DFT results

We ran r2SCAN+rVV10 on Ag<sub>2</sub>GeHg<sub>2</sub>O<sub>5</sub> (P-4, tetragonal) and found that its mean atomic volume is 15.1 Å³ per atom.

We ran r²SCAN on LaMn3AlN4 (P42/m) and found that its mean atomic volume is 12.3 Å³ per atom.

When F<sub>2</sub>LiO<sub>2</sub>V<sub>2</sub> (I4<sub>1</sub>md, tetragonal) is calculated with r2SCAN+U, the mean atomic volume is 11.2 Å³ per atom.

When Cr<sub>2</sub>RuSb<sub>6</sub> (Pbca, orthorhombic) is calculated with r2SCAN+rVV10, the mean atomic volume is 23.0 Å³ per atom.

We ran r2SCAN+rVV10 on Bi<sub>4</sub>MgNi<sub>2</sub> (Cmcm, orthorhombic) and found that its mean atomic volume is 23.9 Å³ per atom.

We ran r²SCAN on Al<sub>2</sub>N<sub>4</sub>NiZr (Pmn2<sub>1</sub>, orthorhombic) and found that its mean atomic volume is 11.7 Å³ per atom.

When As<sub>2</sub>InRu (Pmn2<sub>1</sub>, orthorhombic) is calculated with r2SCAN+rVV10, the mean atomic volume is 19.0 Å³ per atom.

We ran r²SCAN on As<sub>2</sub>B<sub>4</sub>C<sub>4</sub>Ca<sub>3</sub>Fe<sub>2</sub> (C2, monoclinic) and found that its mean atomic volume is 13.1 Å³ per atom.

When LiS<sub>3</sub>Zr<sub>2</sub> (P6<sub>3</sub>22, hexagonal) (NSP calculation) is calculated with r²SCAN, the mean atomic volume is 17.7 Å³ per atom.

We ran r²SCAN on Mn2SnGe (Cmcm) and found that its mean atomic volume is 19.0 Å³ per atom.

When Ba<sub>4</sub>P<sub>4</sub>Si (P-42<sub>1</sub>c, tetragonal) is calculated with LAK, the mean atomic volume is 33.0 Å³ per atom.

We ran r2SCAN+rVV10 on BiLaO<sub>6</sub>Sb (Cmc2<sub>1</sub>, orthorhombic) and found that its mean atomic volume is 13.7 Å³ per atom.

We ran r²SCAN on WCuSi (Cmcm) and found that its mean atomic volume is 12.6 Å³ per atom.

When pyrite-type F<sub>2</sub>Mg is calculated with r2SCAN0, the mean atomic volume is 9.8 Å³ per atom. Experimentally, F2Mg (P42/mnm) has a volume of 10.73 Å³/atom (diffraction).

We ran r2SCAN+U on Fe<sub>2</sub>O<sub>5</sub>Ti (C2/c, monoclinic) and found that its mean atomic volume is 10.5 Å³ per atom. Measurements on Fe2O5Ti (C2/c) find a volume of 10.43 Å³/atom (diffraction).

When La<sub>4</sub>Mn<sub>3</sub>NiO<sub>12</sub> (P-1, triclinic) is calculated with r2SCAN+U, the mean atomic volume is 11.9 Å³ per atom.

When O<sub>2</sub>PtV (C2/m, monoclinic) is calculated with r2SCAN+U, the mean atomic volume is 12.1 Å³ per atom.

When SbAs (R-3m) is calculated with r2SCAN+rVV10, the mean atomic volume is 26.1 Å³ per atom.

We ran r2SCAN+rVV10 on OsSbTe (P2<sub>1</sub>, monoclinic) and found that its mean atomic volume is 22.3 Å³ per atom.

We ran r2SCAN+rVV10 on AuIrO<sub>4</sub> (P2<sub>1</sub>/c, monoclinic) and found that its mean atomic volume is 10.9 Å³ per atom.

We ran r2SCAN+rVV10 on Ge<sub>3</sub>In<sub>2</sub>Sb<sub>2</sub> (P3, trigonal) and found that its mean atomic volume is 29.1 Å³ per atom.

We ran r²SCAN on Ba5GeN2 (Pbam) and found that its mean atomic volume is 33.0 Å³ per atom.

We ran r2SCAN+rVV10 on In3AsS6 (P21/m) and found that its mean atomic volume is 22.1 Å³ per atom.

When TaVGe2 (P21/m) is calculated with r²SCAN, the mean atomic volume is 15.7 Å³ per atom.

When Mg<sub>3</sub>NSb (P6<sub>3</sub>/mmc, hexagonal) is calculated with r²SCAN, the mean atomic volume is 17.1 Å³ per atom.

When AlLiMn<sub>2</sub> (Fm-3m, cubic) is calculated with r²SCAN, the mean atomic volume is 14.6 Å³ per atom.

When Y2BeO4 (Fddd) is calculated with r²SCAN, the mean atomic volume is 12.3 Å³ per atom. As measured, Y2BeO4 (Pnma) has a volume of 12.98 Å³/atom (diffraction).

When AlGe<sub>5</sub> (Pmma, orthorhombic) is calculated with r²SCAN, the mean atomic volume is 21.8 Å³ per atom.

We ran r²SCAN on Ba3B2 (I4/mmm) and found that its mean atomic volume is 41.2 Å³ per atom.

We ran r2SCAN+rVV10 on FeInTe<sub>2</sub> (Fdd2, orthorhombic) and found that its mean atomic volume is 30.1 Å³ per atom.

We ran r2SCAN+rVV10 on Al<sub>2</sub>MgO<sub>6</sub>Ti (R-3, rhombohedral) and found that its mean atomic volume is 9.3 Å³ per atom.

We ran r2SCAN+U on CFeKO<sub>4</sub> (Pnma, orthorhombic) and found that its mean atomic volume is 12.6 Å³ per atom.